Simulation summary

NiSeS$_{5}$F$_{2}$ (space group P1) by rev-vdW-DF2 => density 3.226 g/cm³, mean distance to the nearest neighbour 2.008 Å, lattice constant b 6.907 Å, lattice constant c 6.938 Å, mean distance from S to its 2 nearest neighbours 2.128 Å, mean distance from Se to its 2 nearest neighbours 2.255 Å
CsAuSe3 (space group C2/c), (001) surface, 10.6 Å film by HISS => electron affinity 3.0 eV
NiIn$_{6}$ (space group P4/mmm), Pb substitutional on In (PbIn) (site 3 of 3), 1 out of 24 by r2SCAN meta-GGA (remark: doubtful: the cells may differ in a second way, such as a distortion that only some of them made, so their differences needn't come from the stated change) => substitution energy 0.2 eV
beta-silicon nitride (space group P6$_{3}$/m) by MS2 => mean electron mass 0.50 m_e; vs experiment: Si3N4 (amorphous): electron mass 0.5 m_e (film, approximate value)
alpha-cristobalite GeO2 (space group P41212) by DFT-LDA => volume 14 Å³/atom; vs experiment: GeO2 (P42/mnm): volume 9.23 Å³/atom (diffraction)
Ca$_{2}$Ni$_{2}$GaC (space group Immm), neutral Ga-on-Ca antisite (GaCa), 24 atoms per supercell by r2SCAN meta-GGA => density of states within about 0.4 eV of the Fermi level 0.397 states/eV per atom
SrLaIr (space group P3m1) by DFT (PBEsol) => lattice constant a 4.197 Å, lattice constant c 6.768 Å
NaGeSb (space group P63mc), (10-10) surface, 10.4 Å film by HSE06 hybrid DFT => computed band gap 0.0 eV
Sr$_{3}$PbGe$_{2}$Se$_{8}$ (space group C2) by HSE06 hybrid DFT (remark: doubtful: it includes the strain energy of another functional's geometry) => energy of mixing from Sr2GeSe4 and Pb2GeSe4 in the Ama2 structure 1.544 meV/atom
WIr$_{3}$Co$_{2}$ (space group C2/m) by DFT (PBEsol) (remark: without LO-TO splitting) => top optical phonon 236 cm-1
Na2CdSiSe4 (space group I-4) by DFT (PBEsol) => lowest optical phonon at the zone centre (negative if imaginary) 38.06 cm⁻¹
Ge10Si3C3 (space group P3m1), neutral Ge vacancy (site 3 of 10), 48-atom cell by r2SCAN meta-GGA (remark: doubtful: a label or description may not fit the structure that was computed) => density of states within about 0.4 eV of the Fermi level 0.154 states/eV per atom
LaSO (space group Cmce) by SevenNet-l3i5 (machine-learned potential) => energy of formation -2.7 eV/atom
MnAu$_{2}$Ag$_{6}$ (space group C2/m), (001) face, 6.0 Å thin film by DFT (PBEsol) => largest spin moment on one atom 4.070 μB
Ca4AlSn3 (space group C2/c), Sc substituting for Ca, 1 in 16 by DFT-LDA => density of states within about 0.4 eV of the Fermi level 0.349 states/eV per atom
AgCu2Al4 (space group I4mm), (100) surface, 5.5 Å film by WC (remark: doubtful: the cells may differ in a second way, such as a distortion that only some of them made, so their differences needn't come from the stated change) => surface energy 1.4 J/m2
Cu$_{2}$In$_{3}$ (space group P$\bar{3}$m1) by HSE06 hybrid DFT => density of states within about 0.4 eV of the Fermi level 0.293 states/eV per atom
LiCrGe$_{2}$O$_{6}$ (space group C2/c), (001) face, 10.2 Å thin film by DFT (PBEsol) => surface energy 1.2 J/m2
Ba$_{2}$Mg$_{3}$Pt$_{2}$ (space group C2/m), (110) face, 12.0 Å thin film by r2SCAN meta-GGA => work function 2.3 eV
YZn$_{2}$Sn$_{2}$ (space group Cmcm), (001) face, 8.6 Å thin film by DFT-LDA => density of states within about 0.2 eV of the Fermi level 0.589 states/eV per atom
Cu2SnS3, (010) film, about 11 Å thick (on the ordered crystal's own axes), with Se for the outermost S by DFT (PBEsol) => work function 4.6 eV
YScPt (space group P$\bar{6}$2m), (10$\bar{1}$0) face, 18.3 Å thin film by r2SCAN meta-GGA => mean distance to the nearest neighbour 2.760 Å, distance between the film's outermost nuclei 17.22 Å, shortest distance between two atoms 2.527 Å
Zr2Pt2Ga (space group C2/c), (100) surface, 17.7 Å film by HSEsol (remark: doubtful: it includes the strain energy of another functional's geometry) => surface energy 2.2 J/m2
A15 Ta$_{3}$Si by r2SCAN meta-GGA => density 14.31 g/cm³, mean distance to the nearest neighbour 2.624 Å, lattice constant a 5.098 Å, mean distance from Ta to its 14 nearest neighbours 2.962 Å; vs experiment: Ta3Si (PTi3 type, P42/n): density 14.11 g/cm³
Cs2ZnSnTe2Se2 (space group C2) by r2SCAN+D3(BJ)+SOC (remark: doubtful) => mean electron mass 0.50 m_e
CaY$_{2}$Cu$_{6}$ (space group P6/mmm), (10$\bar{1}$0) face, 18.8 Å thin film by r2SCAN+SOC (remark: doubtful) => density of states within about 0.2 eV of the Fermi level 0.600 states/eV per atom
Sc$_{2}$Co$_{2}$Si (space group C2/c), (100) face, 12.7 Å thin film by DFT-LDA (remark: doubtful: it includes the strain energy of another functional's geometry) => surface energy 2.1 J/m2
CsGaSe$_{2}$ (space group C2/c), Bi substitutional on Se (BiSe), 1 out of 16 by HSE06 hybrid DFT => substitution energy 2.6 eV
Ni4Co4Si3Ge (space group Pm) by r2SCAN meta-GGA => volume 11 Å³/atom
NiS$_{2}$ (nickel disulfide) (space group Pnnm) by SOGGA => density of states within about 0.2 eV of the Fermi level 0.755 states/eV per atom
TiSn$_{3}$S$_{8}$ (space group P3m1), N substitutional on S (NS) (site 6 of 8), 1 out of 24 by DD-r2SCANH => computed widest gap near the Fermi level 1.534 eV, computed gap between filled and empty levels 1.534 eV, net spin moment of the cell 1 μB, largest spin moment on one atom 0.613 μB
ZrPd$_{5}$Ag$_{2}$ (space group I4/mmm), (100) face, 8.1 Å thin film by HSE06 hybrid DFT => computed band gap 0.0 eV